Calculated properties

Task: estimate the HSE06@PBE result for AlBN2 (space group No. 156) (biaxial ε∥ = -3%, (0001) plane).
Answer: calculated smallest direct gap 5.930 eV

Q: What does LAK give for Zn2NaKF6 (space group No. 225) (-1.5% [001] uniaxial strain)?
A: The calculated smallest direct gap is 4.177 eV.

Q: What does PBEsol give for ordered AlP0.5Sb0.5 (space group No. 156)?
A: The calculated smallest direct gap is 0.271 eV.

Task: estimate the r2SCAN result for ordered Cd0.5Zn0.5O (space group No. 115) (biaxial ε∥ = -1%, (100) plane).
Answer: calculated smallest direct gap 0.367 eV

Task: estimate the HSE06@PBE result for a 2D sheet of CaCdCl4.
Answer: calculated smallest direct gap 5.432 eV

Task: estimate the PBE result for In4Al4P4Sb3As (space group R3m) (-1% biaxial strain in the (0001) plane).
Answer: calculated smallest direct gap 0.234 eV

Q: What does HSE06@PBE give for CdMgSSe (space group No. 156)?
A: The calculated smallest direct gap is 2.206 eV.

Task: estimate the PBE+D3(BJ) result for ordered WS0.75Se1.25 (space group No. 8) (biaxial ε∥ = +0.75%, (100) plane).
Answer: calculated smallest direct gap 1.303 eV

Task: estimate the HSE06 result for GeSc2SeTe3 (space group No. 44).
Answer: calculated smallest direct gap 0.932 eV

Task: estimate the HSE06@PBE result for ZnMgGe2O6 (space group No. 146) (-2.4% [11-20] uniaxial strain).
Answer: calculated smallest direct gap 4.982 eV

In experiments on AlGa2N3 (alloy, P63mc), the band gap is 4.09 eV (film, photoluminescence peak).
Q: What does PBEsol give for AlGa2N3 (space group No. 8) (+1.5% [100] uniaxial strain)?
A: The calculated smallest direct gap is 2.427 eV.

Q: What does r²SCAN+SOC give for MgZnAsF (space group P3m1) (at 6 GPa)?
A: The calculated smallest direct gap is 1.526 eV.

When AlAs (F-43m) is measured, the smallest direct gap is 2.95 eV (cubic).
Task: estimate the GW (G0W0@PBE) result for aluminium arsenide.
Answer: calculated smallest direct gap 2.994 eV

As measured, LiBiO3 (Pccn) at ambient pressure has an optical gap of 1.7 eV (diffuse reflectance).
Task: estimate the HSE06+D3(BJ) result for lithium bismuthate (space group No. 167) (P = 8 GPa).
Answer: calculated smallest direct gap 2.118 eV

Task: estimate the RPBE result for GeSi2O6 (space group No. 5).
Answer: calculated smallest direct gap 4.422 eV

Experimentally, In0.5Ga0.5N (alloy, wurtzite, P63mc) has a band gap of 1.75 eV (film, 295 K, optical absorption).
Q: What does PBEsol give for InGaN2 (space group R3m) (+2.25% biaxial strain in the (0001) plane, other dimensions held) (remark: doubtful: the gap is so narrow that the bands may be crossed or inverted)?
A: The calculated smallest direct gap is 0.092 eV.

Task: estimate the RPBE result for WSnLi6S8 (space group No. 111) (remark: doubtful: the gap is so narrow that the bands may be crossed or inverted).
Answer: calculated smallest direct gap 0.213 eV

In the lab, Si3N4 (Fd-3m) shows a band gap of 4.85 eV (powder, soft X-ray emission and absorption).
Task: estimate the vdW-DF-cx result for β-Si3N4 (space group P63/m).
Answer: calculated smallest direct gap 4.298 eV

Q: What does GW (G0W0@PBE) give for MoSSe (space group P-3m1) (remark: doubtful)?
A: The calculated smallest direct gap is 2.015 eV.

Task: estimate the PBE0@PBE result for WMoO6 (space group Pm).
Answer: calculated smallest direct gap 4.653 eV

When unstrained Al2S3 (α, P61) is measured, the band gap is 4.1 eV (300 K).
Q: What does PBE+D3(BJ) give for aluminium sulphide (space group No. 9) (keeping the Al2Se3 lattice)?
A: The calculated smallest direct gap is 2.555 eV.

Q: What does HSEsol give for a 2D sheet of WCu2S2Se2?
A: The calculated smallest direct gap is 2.605 eV.

Q: What does PBEsol give for SnHfSr2O6 (space group No. 12)?
A: The calculated smallest direct gap is 4.181 eV.

Experiment gives unstrained BaTiO3 (P4mm) a smallest direct gap of 3.05 eV (298 K, optical absorption).
Task: estimate the GW (G0W0@PBE) result for barium titanium oxide (space group No. 38) (biaxial ε∥ = -1.6%, (001) plane).
Answer: calculated smallest direct gap 3.788 eV